At the HISS+SOC level, Cs3Sc2AlSb3H3 [R3] shows a calculated E_gap of 2.37 eV.
According to DD-RSH-CAM, LiHfNO [P-6m2] has a calculated E_gap of 3.69 eV.
At the r2SCAN meta-GGA level, Cu₂PbSe₂SiTe₂ [C2] (remark: without LO-TO splitting) shows a highest Γ-point phonon frequency of 383 cm⁻¹.
According to DFT (PBEsol), thenardite-type Cd₂O₄Si has an E_form of -1.88 eV/atom.
At the r2SCAN meta-GGA level, NaO₂PPtS₂ [Ima2] shows a volume per atom of 22.3 Å³/atom.
At the vdW-DF-C09 level, HgMgYZn₂ [I4̄m2] shows an electronic density of states near the Fermi level (within about 0.2 eV) of 0.536 states/eV per atom.
According to DFT (PBEsol), CsCuS [Cmcm] (uniaxial ε_[010] = +2.4%, ε_⊥ = 0) has a strain energy E_s of 1.859 meV per atom and a longitudinal stress in uniaxial tension (+) or compression (−) of 0.732 GPa.
According to r2SCAN meta-GGA, Al₂GaPdSr₂ [P6̄m2] has an E_form of -0.52 eV/atom.
According to mBEEF, K₂O₄Te [I4/mmm] has an E_form of -1.63 eV/atom.
At the r2SCAN meta-GGA level, cubic CeO₂ (uniaxial strain ε = +2.4% along [110]) shows a volume per atom of 13.5 Å³/atom. In the lab, unstrained CeO2 (Fm-3m) shows a volume of 13.19 Å³/atom (295 K, diffraction).
According to LDA+U, KMgZnBO3Br2 [R3] has a calculated E_gap of 4.17 eV.
According to B1WC, NiPtF6 [R-3] (+1.5% biaxial strain in the (10-10) plane, other dimensions held) has a total magnetic moment per atom of 0.25 Bohr magnetons per atom. Measurements on unstrained NiPtF6 (LiSbF6 type, R-3) find a saturation moment per atom of 0.136 μB (4.2 K, magnetization vs 1/H).
At the HSE06 hybrid DFT level, Cs3KAu2AsP [Pm] shows a volume per atom of 35.2 Å³/atom.
According to PET-OMAD-S+D3(BJ) (machine-learned potential), BrCl₃Li₂Zn [Cm] has a Voigt–Reuss–Hill shear modulus of 7.95 GPa, an E_Hill of 21.07 GPa, a highest zone-center phonon frequency of the computed cell of 394.5 cm⁻¹, a mixing energy relative to Li₂ZnBr₄ and Li₂ZnCl₄ in the P4̄2m structure of 1.475 meV per atom, a polycrystalline Poisson's ratio ν (Hill average) of 0.326 and a polycrystalline longitudinal elastic wave velocity v_l of 3.272 km s⁻¹.
At the r2SCAN meta-GGA level, YbWO4 [Cmmm] shows a K_0 of 173 GPa.
According to WC, Au₃CsSe₂ [P3̄m1] has a calculated E_gap of 2.13 eV.
At the r2SCAN meta-GGA level, AlGa₂N₃ [I4̄m2] (under an applied pressure of 7.5 GPa) shows a calculated E_gap of 3.15 eV. Experimentally, AlGa2N3 (alloy, P63mc) has a band gap of 4.09 eV (film, photoluminescence peak).
At the rMS-RPBEl level, tetragonal SrHfO3 [I4/mcm] (+2% biaxial strain in the (001) plane) shows a volume per atom of 14.4 Å³/atom.
According to optB88-vdW, Al₃CuRu₂ [Cmmm] has a volume per atom of 13.4 Å³/atom.
According to r2SCAN meta-GGA, CaF₆FeIn [P3m1] (remark: doubtful) has a CBM effective mass of 6.99 mₑ.
According to HSE06 hybrid DFT, ScRuNiSn [F-43m] (remark: without LO-TO splitting) has a highest Γ-point phonon frequency of 252 cm⁻¹.
According to MACE-MPA-0+D3(BJ) (machine-learned potential), As₃Ge₂Mg₂P [C2] has an E_form of -0.24 eV/atom.
At the PBEsol+DMFT level, Br₂Cl₄Cs₂Mo [I4/mmm] shows a largest long-lived d-shell local moment in the paramagnetic state of 1.874 μ_B and a largest instantaneous d-shell magnetic moment of 2.279 μ_B.
At the r2SCAN meta-GGA level, AuGaO₈Se₂ [C2/m] shows a ρ of 5.035 g/cm3, a mean nearest-neighbour distance of 1.704 Å, an a-axis length of 8.504 Å, a lattice parameter b of 5.375 Å, a cell length c of 8.100 Å and a β angle of the conventional unit cell of 100.1 °.